MACE-MPA-0 (machine-learned potential) predicts that Nb3Rh (Pm-3n) (+1% biaxial strain in the (111) plane) has a volume per atom of 17.5 Å³ per atom. Experimentally, unstrained Nb3Rh (Pm-3n) has a volume of 16.73 Å³/atom (diffraction).

rev-vdW-DF2 predicts that 2H-tin(IV) sulfide (remark: doubtful: two programs disagree under rev-vdW-DF2) has a c-axis phonon thermal conductivity κ_ph at T = 300 K of 2.028 W/(m·K). In experiments on SnS2 (P-3m1), the thermal conductivity is 3.45 W/(m K) (nanostructure, 16 nm, in the basal plane, 295 K, microfabricated thermoelectric measurement platform).

HISS gives ZrSc2Pt3Pd3In3 (Imm2) (-1% biaxial strain in the (100) plane) a theoretical band gap of 0.00 eV.

DFT (PBEsol) predicts that Pt6ZnSb (Fm-3m) has a bulk modulus B_0 of 234 GPa.

PBEsol+D3(BJ) predicts that silicon monophosphide (SiP) (#166) has a volume per atom of 18.7 Å³ per atom. Measurements on SiP (Cmc21) find a volume of 20.64 Å³/atom (293 K, diffraction).

BEEF-vdW predicts that YRu₂P₂ (#139) has a density of states within about 0.2 eV of the Fermi energy of 0.399 states/eV per atom.

PET-MAD-S 1.6 (machine-learned potential) predicts that ZnSnAsSb (#9) has a G_Hill of 28.30 GPa, a polycrystalline Young's modulus (Hill) of 71.70 GPa, a Poisson's ratio from the Hill-averaged bulk and shear moduli of 0.267, an aggregate compressional wave velocity V_P of 3.983 km/s, a S-wave velocity of the polycrystalline material of 2.247 km/s and an elastic Debye temperature θ_D of 244.5 K.

PET-OMat-S (machine-learned potential) predicts that BaCa2Br6 (P-31m) (+2.4% uniaxial strain along [0001], other dimensions held) has a strain energy of 1.453 meV/atom and a uniaxial stress (tension positive) of 0.505 GPa.

DFT-LDA predicts that AuIn (#141) has a density of states within about 0.2 eV of the Fermi energy of 0.394 states/eV per atom.

DFT (r2SCAN) predicts that Na₂AsPS₄ (#1) has a formation energy from the elements of -0.74 eV atom⁻¹.

DFT-LDA predicts that La₆P₄TeSe (#12) has a density of states within about 0.4 eV of the Fermi energy of 0.302 states/eV per atom and an enthalpy of mixing ΔH_mix from the Immm end members La₃P₂Te and La₃P₂Se of 2.006 meV/atom.

DFT (r2SCAN) gives Cd2Be2S3Se (R3m) (-0.5% uniaxial strain along [1-100]) a strain energy of 0.110 meV/atom and a uniaxial stress (tension positive) of -0.349 GPa.

DFT (PBEsol) gives full-Heusler TiFe₂Ge (on the lattice of TiFe2Si) a lowest zone-center optical phonon frequency (negative if imaginary) of 269.2 1/cm.

DFT-LDA gives Ni₅PtB₆ (#8) a density of states within about 0.4 eV of the Fermi energy of 0.315 states/eV per atom.

PET-OMat-S (machine-learned potential) gives CaYPt4Zn2 (P-6m2) a lowest zone-center optical phonon frequency (negative if imaginary) of 50.05 1/cm.

AM05 gives MgHgO2 (C2/c) an elastic Debye temperature θ_D of 292.2 K.